First-principles data

In experiments on unstrained ZnO (P63mc), the volume is 11.90 Å³/atom (293 K, diffraction). rigid-ion Morse (force field) predicts that wurtzite ZnO [P63mc] (+3% biaxial strain in the (11-20) plane) has a mean atomic volume of 11.9 Å³/atom.

SevenNet-l3i5 (machine-learned potential) gives RhCo [P-6m2] a bulk modulus of 184 GPa.